Simulation summary

## Ba2LaNbO6 (I4/m)
PBEsol results
formation energy: -3.10 eV/atom

## Na3Hg2In3Te8 (P-4)
HSE06 results
calculated band gap: 1.26 eV

## β-Ge3N4 (P63/m), at 5 GPa
r²SCAN results
lowest optical phonon at the zone centre (negative if imaginary): 112.8 cm⁻¹
mean electronic relative permittivity: 4.689
long-wavelength refractive index (mean over directions): 2.166
birefringence (extraordinary less ordinary index): 0.033
measured: Ge3N4 (Fd-3m) at ambient pressure: refractive index = 2.4 (Brillouin scattering combined with laser ultrasonics)

## ordered Sc0.5Al0.5N (P3m1), (11-20) plane strained biaxially by +1%
HSE06 results
calculated band gap: 4.36 eV

## RuMn (R-3m)
HSE06 results
remark: not the ground state; doubtful
calculated band gap: 0.00 eV

## Y2LaCu (P4mm)
PET-OMat-S (machine-learned potential) results
elastic constant C44: 24.84 GPa
Poisson's ratio (Hill average): 0.300
longitudinal speed of sound in a polycrystal: 3.433 km/s
transverse speed of sound in a polycrystal: 1.835 km/s
elastic Debye temperature: 200.2 K

## Pb3TeO4I2 (Amm2)
PBEsol results
calculated smallest direct gap: 2.110 eV

## ScKS2 (R-3m)
HSE06 results
calculated band gap: 2.83 eV

## LiMgCuSn (F-43m)
LDA results
formation energy: -0.27 eV/atom

## VAu (P4/nmm), at 16 GPa
HSE12s results
density of states within about 0.2 eV of the Fermi level: 0.542 states/eV per atom
spin polarisation near the Fermi level: -33.96 %
largest spin moment on one atom: 1.419 μB

## RhPt (R-3m)
r²SCAN results
volume: 14.5 Å³/atom

## CsOsF6 (cesium hexafluoroosmate(V)) (R-3), uniaxial strain ε = -3% along [1-100]
PBEsol+SOC results
largest spin moment on one atom: 2.025 μB
largest orbital moment on one atom, in size: 0.146 μB

## MgHgZn2Se4 (P-4m2), -4.5% biaxial strain in the (001) plane
HSE06 results
calculated band gap: 1.61 eV

## HInS2 (R3m)
HSE06 results
calculated band gap: 3.08 eV

## RbVI3 (P63/mmc), on the lattice of CsVI3
PBEsol+DMFT results
largest lasting moment of a d shell in the paramagnet: 3.004 μB
largest instantaneous moment of a d shell: 3.090 μB

## VPbO2 (R-3m), +3% strain along [1-100], no Poisson relaxation
HSE06 results
calculated band gap: 0.00 eV

## LuGaNb2O8 (Cm)
r²SCAN results
volume: 13.6 Å³/atom

## KLiGeF6 (P312)
B3LYP+SOC results
calculated smallest direct gap: 9.027 eV

## Ir2ZnGe (P4/mmm)
SevenNet-0 (machine-learned potential) results
volume: 14.6 Å³/atom

## ordered Rb0.5K0.5NaSe0.5S0.5 (Imm2)
HSE06 results
calculated smallest direct gap: 3.157 eV

## Zr2ZnSi2 (C2/c)
PBEsol results
volume: 16.4 Å³/atom

## V2PdN (P63/mmc), constrained to the Ti2PdN lattice
vdW-DF-cx results
density of states within about 0.2 eV of the Fermi level: 0.720 states/eV per atom

## Ta2V3 (Fmmm), under 12 GPa
SevenNet-0 (machine-learned potential) results
volume: 14.4 Å³/atom

## Fe2CoZn (P4mm)
PBEsol results
elastic constant C12: 165.0 GPa
elastic constant C13: 168.1 GPa
elastic constant C33: 228.7 GPa
elastic constant C44: 126.7 GPa
largest spin moment on one atom: 2.534 μB
Poisson's ratio (Hill average): 0.354

## BiScSb2S6 (R3m)
optB88-vdW results
remark: doubtful: it includes the strain energy of another functional's geometry
formation energy: -0.82 eV/atom

## La2Ag3In (Cm)
PBEsol results
formation energy: -0.36 eV/atom

## Ta2CrCo (Fm-3m), constrained to the Ta2CrRu lattice
GAM results
lowest optical phonon at the zone centre (negative if imaginary): 155.9 cm⁻¹

## Rb2AgAuTe2 (P-6m2), constrained to the K2AgAuTe2 lattice
HSE06 results
remark: doubtful
calculated smallest direct gap: 0.200 eV

## La2Pt (I4/mcm)
LDA results
density of states within about 0.2 eV of the Fermi level: 1.123 states/eV per atom

## ordered Ta0.75Nb0.25W (P4/mmm)
PBEsol results
volume: 16.5 Å³/atom

## Co4AlIn2Ge (Pmmm), (001) plane strained biaxially by +3%
GAM results
volume: 14.3 Å³/atom

## Ca3ZnAl3In2 (P-62m)
HSE06 results
remark: doubtful: it includes the strain energy of another functional's geometry
formation energy: -0.31 eV/atom